Calculated properties

Crystal	Symmetry	Case	Functional	Result	experimental value
Re₃B	Cmcm	6 GPa	PBE	volume 12.3 Å³/atom	Re3B (Cmcm) at ambient pressure: volume = 12.21 Å³/atom (diffraction)
HfWO₄	P2₁	+3.6% [100] uniaxial strain, lateral dimensions fixed	PBE	energy relative to the unstrained cell 14.63 meV/atom; uniaxial stress, positive in tension 11.74 GPa	-
TaNbCo₄	R3̄m	-	PBEsol	lattice constant a 4.692 Å; lattice constant c 23.00 Å; density 11.58 g/cm³; mean distance to the nearest neighbour 2.479 Å; shortest distance from Nb to its first shell of neighbours 2.748 Å; longest distance from Nb to its first shell of neighbours 2.873 Å	-
SrPbZr₂O₆	I4̄2m	-	PBEsol	volume 13.8 Å³/atom	-